Computed values

According to r²SCAN, Ca3CuSi5 (P-62m) has a formation energy of -0.5 eV/atom.
According to GGA-PBE, Eu3Pt7B2 (R-3m) has a bulk modulus of 141 GPa.
According to r²SCAN, Li2Se (P63mc) has a density of 2.90 g/cm³, an energy above competing phases of 44 meV/atom and a cohesive energy of 3.28 eV/atom. In the lab, Li2Se (Fm-3m) shows a density of 2.91 g/cm³ and a cohesive energy of 3.34 eV per atom (heats of formation).
According to r²SCAN, CaO₃(BrO₃) (Cc) (remark: the magnetic order is undecided) has a net magnetic moment of 0.0 μB/atom.
According to r²SCAN, CrBS3 (R-3c) has a volume of 16 Å³/atom.
At the r2SCAN+U level, Ba₂MnO₃ (C2/c) shows a formation energy of -2.6 eV/atom.
At the r2SCAN+rVV10 level, Na₃CuF₄ (Cm) shows a volume of 13 Å³/atom.
According to PBE+U, LiFeO₂ (I4̄2d) has a calculated least direct gap of 2.93 eV.
According to r²SCAN, Y₂ZrO₅ (P2₁/m) has a volume of 14 Å³/atom.
At the r²SCAN level, Ba2CeTaO6 (Fm-3m) shows a volume of 16 Å³/atom.
At the r2SCAN+rVV10 level, Ba₂SrI₆ (P6̄2m) shows a net magnetic moment of 0.0 μB/atom.
According to r²SCAN, LuPaRh₂ (Pmn2₁) has a formation energy of -0.9 eV/atom.
At the GGA-PBE level, RbAgTe (P6₃/mmc) shows a net magnetic moment of 0.0 μB/atom.
At the r²SCAN level, Gd₂IrPt₃ (R3̄m) shows a formation energy of -1.0 eV/atom.
According to r2SCAN+rVV10, kermesite (Sb₂OS₂) has a formation energy of -0.7 eV/atom.
At the r2SCAN+rVV10 level, K5InTe4 (I-4) shows a formation energy of -1.1 eV/atom.
According to r²SCAN, cubic Laves phase HfMo₂ has a volume of 18 Å³/atom. Experimentally, HfMo2 (Fd-3m) has a volume of 17.97 Å³/atom (diffraction).
According to r2SCAN+U, NaFeO2 (Pna21) has a density of 3.39 g/cm³ and an energy above competing phases of -53 meV/atom. Experimentally, it has a density of 3.36 g/cm³ (β, orthorhombic, calculated from X-ray cell).
At the r2SCAN+U level, PbCrO(BO₃) (Pnma) shows a volume of 12 Å³/atom. In the lab, PbCrO(BO3) (Pnma) shows a volume of 12.00 Å³/atom (diffraction).
At the r²SCAN level, MgMn₃Co₂Ni₂ (Pn3̄m) shows a volume of 12 Å³/atom.
At the PBE+U level, Co₃O₂(BO₃) (P2/m) shows a calculated least direct gap of 1.47 eV.
According to r²SCAN, TmPd₆CuSb (F4̄3m) (remark: 4f levels left out) has a calculated band gap of 0.0 eV.
At the r²SCAN level, WCo3B2 (R-3m) shows a density of 11.33 g/cm³, an energy above competing phases of 107 meV/atom, a cohesive energy of 5.93 eV/atom and a states at Fermi level of 0.44 per eV per atom.
According to GGA-PBE, Mg₃NiO₄ (Pm3̄m) has a volume of 9 Å³/atom.
According to r²SCAN, MgOsO4 (I41md) has a formation energy of -1.7 eV/atom.
At the r²SCAN level, CsFeSiO4 (Cc) shows a volume of 17 Å³/atom.
According to r2SCAN+U, CdMnO₂ (I4̄2d) has a formation energy of -1.6 eV/atom.
According to r²SCAN, VMo2N3 (P63mc) has a formation energy of -0.8 eV/atom.
At the a learned potential, quasi-harmonic to first order, on a structure that the potential relaxed and DFT didn't level, RhPSe (P2₁3) shows a mean linear thermal expansion at 300 K by a learned potential of 6.1 10⁻⁶/K, a mean linear thermal expansion from 300 to 1000 K by a learned potential of 6.7 10⁻⁶/K, a mean Grüneisen parameter at 300 K by a learned potential of 1.37, a thermal pressure coefficient at 300 K by a learned potential of 3.06 MPa/K, a thermal expansion along a at 300 K by a learned potential of 6.1 10⁻⁶/K and a thermal expansion along b at 300 K by a learned potential of 6.1 10⁻⁶/K.
At the r²SCAN level, Cs2PdF4 (C2/m) shows a net magnetic moment of 0.0 μB/atom.
According to PBEsol+DMFT at 600 K with a fixed double counting, KCo₄S₄ (Cmmm) (double counting: fixed, kelvin: 600) has a magnetic ions' share of the states at the poorer edge of the gap by DMFT, taken as 0 if there is no gap or a wide band sets it of 0.0 %.
According to r²SCAN, Ba₂CePtO₆ (Fm3̄m) has a density of 7.81 g/cm³, an energy above competing phases of -56 meV/atom and a cohesive energy of 5.72 eV/atom.